DFT results

Formula, Space group, Functional, Cell volume per atom [Å3/atom], expt.
HgGa2SiSb4, I-42m, DFT-r2SCAN, 29.6, -
NaLiMg2Al(PO4)3, Iba2, DFT-r2SCAN, 9.7, -
CoPt3, Pm-3m, DFT-r2SCAN, 14.5, volume = 14.06 Å³/atom (diffraction)
AgAuSiSe3, Cc, r²SCAN+rVV10, 24.3, -
Pt2B, P42/mnm, DFT-HSE06, 13.2, -
AuSbTe3, R3m, r²SCAN+D4, 27.9, -
CuVO3, R3c, r²SCAN+U, 10.0, -
Ru3OsSi4, Im-3m, DFT-r2SCAN, 12.4, -
LiSc2O3, C2/m, DFT-r2SCAN, 10.4, -
KCd2GaTe4, I-42m, HSE06+D3, 32.3, -
ScZr3Be2B6, P6/mmm, DFT-r2SCAN, 10.9, -
RaAg2GeS4, I222, DFT-r2SCAN, 24.9, -
Pd5AgHg2, P4/mmm, DFT-r2SCAN, 16.5, -
CsGaSnTe4, P4/n, r²SCAN+rVV10, 40.6, -
Y2Au6Cd, I4/mmm, DFT-PBEsol, 19.5, -
Ca3SbBO3, P63/mmc, DFT-r2SCAN, 18.2, -